V₂Ti₄C₃ (P31m) | HISS | volume 11.9 Å^3/atom
AgCaSeCl (R3̄m), (0001)-plane biaxial strain: +3% | r²SCAN+D3(BJ) | volume 24.1 Å^3/atom
Mo₂MgO₄ (Fd3̄m) | MS-PBEl | volume 11.2 Å^3/atom
Ga₃AsSb₂ (P3̄m1) | OFR2 | volume 21.6 Å^3/atom
LuP₂O₄Cl (P4/mmm) | r2SCAN | volume 12.7 Å^3/atom
cubic CdO₂, (110)-plane biaxial strain: -3.6% | mBEEF | volume 12.6 Å^3/atom
In₂HgCu₂Se₃S₂ (Cm) | vdW-DF2 | volume 27.3 Å^3/atom
TiGe (Pnma) | r²SCAN+D3(BJ)-ATM | volume 15.8 Å^3/atom
Pd2InHf (P4/mmm) | HISS | volume 18.1 Å^3/atom
Al₃GaInN₅ (R3m) | PBEsol | volume 11.6 Å^3/atom
W₂SSe₃ (P1̄) | rev-vdW-DF2 | volume 20.9 Å^3/atom
BiInY₆C₂ (Fm3̄m) | HSE06 | volume 23.5 Å^3/atom
AgNi₃Co₂ (P4/mmm), (001)-plane biaxial strain: -0.75% | EAM (force field) | volume 12.2 Å^3/atom
GaCuI₄ (I4̄), under 1.5 GPa pressure | PBEsol | volume 31.9 Å^3/atom [experiment: GaCuI4 (I-4) at ambient pressure: volume 35.91 Å³/atom (diffraction)]
SnPtMgLi (F4̄3m) | HISS | volume 16.5 Å^3/atom [experiment: volume 16.36 Å³/atom (diffraction)]
Sc2Te3 (C2/c) | BEEF-vdW | volume 30.8 Å^3/atom [experiment: Sc2Te3 (Fddd): volume 29.41 Å³/atom (298 K, diffraction)]
Ba3Sc2Cu2O5S2 (I4/mmm), -0.75% uniaxial strain along [001] | r2SCAN | volume 16.6 Å^3/atom
GaAlTa₈Ge₂ (P422), (001)-plane biaxial strain: +1.2% | PBEsol | volume 16.8 Å^3/atom
ZnTe, (111)-plane biaxial strain: +0.75% | PET-OMAD-S (machine-learned potential) | volume 28.3 Å^3/atom [experiment: unstrained ZnTe (F-43m): volume 28.22 Å³/atom (diffraction)]
half-Heusler PtScSb | r2SCAN | volume 21.4 Å^3/atom
Cs3Nb2BiO9 (P-3m1) | vdW-DF3-opt1 | volume 14.5 Å^3/atom
chalcopyrite AlCuS₂ | mBEEF | volume 18.5 Å^3/atom [experiment: volume 18.38 Å³/atom (diffraction)]
Au | r2SCAN | volume 17.6 Å^3/atom [experiment: volume 16.88 Å³/atom (293 K, diffraction)]
AlYO₃ (R3̄c) | r2SCAN | volume 10.1 Å^3/atom [experiment: AlYO3 (P63/mmc): volume 12.34 Å³/atom (diffraction)]